{"formula": "RbInSn2Se6", "sg": "No. 1", "xc": "r2SCAN+rVV10", "net spin moment [μ_B/atom]": 0.00}
{"formula": "MgMn2Sb2", "sg": "No. 164", "xc": "r2SCAN", "calculated density [g cm⁻³]": 5.20, "atomization energy per atom [eV atom⁻¹]": 2.92}
{"formula": "SrEuNb2O6", "sg": "No. 225", "xc": "r2SCAN", "G [GPa]": 85, "E-modulus [GPa]": 222}
{"formula": "ThNbSCl7", "sg": "No. 2", "xc": "r2SCAN+rVV10", "calculated density [g cm⁻³]": 3.71, "energy relative to the most stable decomposition products [meV per atom]": 57, "atomization energy per atom [eV atom⁻¹]": 4.50}
{"formula": "cubic Laves phase SrPd2", "xc": "r2SCAN", "mean atomic volume [Å³ per atom]": 20.2, "measured": "volume = 19.97 Å³/atom (diffraction)"}
{"formula": "Cs3RbAu4", "sg": "Pm-3m", "xc": "PBE", "calculated density [g cm⁻³]": 5.30, "energy relative to the most stable decomposition products [meV per atom]": 12, "atomization energy per atom [eV atom⁻¹]": 2.18}
{"formula": "Cu2ZnSiTe4", "sg": "I-4", "xc": "r2SCAN", "formation energy per atom [eV atom⁻¹]": -0.23}
{"formula": "ordered Ba0.5Sr0.5TcO3", "sg": "No. 123", "xc": "HSE06", "formation energy per atom [eV atom⁻¹]": -2.27}
{"formula": "LiFeRuO4", "sg": "Imma", "xc": "r2SCAN+U", "calculated density [g cm⁻³]": 5.09, "energy relative to the most stable decomposition products [meV per atom]": 57}
{"formula": "EuGa2", "sg": "No. 74", "xc": "PBE", "net spin moment [μ_B/atom]": 2.36}
{"formula": "zinc-blende copper(I) chloride", "xc": "r2SCAN+rVV10", "mean atomic volume [Å³ per atom]": 18.9, "measured": "volume = 19.90 Å³/atom (diffraction)"}
{"formula": "ThCo2As2", "sg": "P4/nmm", "case": "no spin", "xc": "r2SCAN", "calculated density [g cm⁻³]": 10.30, "atomization energy per atom [eV atom⁻¹]": 4.95, "electronic DOS g(E_F) [per eV per atom]": 0.813}
{"formula": "GdAu2Si2", "sg": "I4/mmm", "xc": "r2SCAN", "formation energy per atom [eV atom⁻¹]": -0.60}
{"formula": "sodium orthogermanate", "sg": "No. 2", "xc": "r2SCAN", "calculated density [g cm⁻³]": 3.14, "energy relative to the most stable decomposition products [meV per atom]": -123, "atomization energy per atom [eV atom⁻¹]": 4.05}
{"formula": "AuV2F3", "sg": "No. 139", "xc": "r2SCAN+U", "mean atomic volume [Å³ per atom]": 16.8}
{"formula": "tantalum dioxychloride", "sg": "No. 63", "xc": "r2SCAN+rVV10", "net spin moment [μ_B/atom]": 0.00}
{"formula": "SCl3F", "sg": "No. 121", "xc": "r2SCAN+D4", "formation energy per atom [eV atom⁻¹]": -0.66}
{"formula": "manganese orthosilicate", "sg": "No. 62", "xc": "r2SCAN", "net spin moment [μ_B/atom]": 0.00}
{"formula": "EuB2OF6", "sg": "No. 2", "xc": "r2SCAN+U, with Eu²⁺ and U = 5 eV", "position of the lowest unoccupied 4f level (r2SCAN+U) [eV]": 13.4, "highest filled 4f level in r2SCAN+U [eV]": 2.6}
{"formula": "gold(III) phosphate", "sg": "No. 15", "xc": "r2SCAN", "ΔE for O2 release [eV per molecule]": 1.60, "first-stage gravimetric O2 release capacity [%]": 8.2}
{"formula": "ScNiAs", "sg": "No. 194", "case": "no spin", "xc": "r2SCAN", "bulk modulus B_0 [GPa]": 126}
{"formula": "Y2OsAl4Ge2", "sg": "No. 139", "xc": "r2SCAN", "formation energy per atom [eV atom⁻¹]": -0.71}
{"formula": "Ni2CoGa", "sg": "No. 225", "xc": "r2SCAN", "calculated density [g cm⁻³]": 8.89, "energy relative to the most stable decomposition products [meV per atom]": 79, "atomization energy per atom [eV atom⁻¹]": 4.39, "electronic DOS g(E_F) [per eV per atom]": 0.61}
{"formula": "Li2Ca6Fe2N5", "sg": "No. 12", "xc": "r2SCAN", "mean atomic volume [Å³ per atom]": 17.1}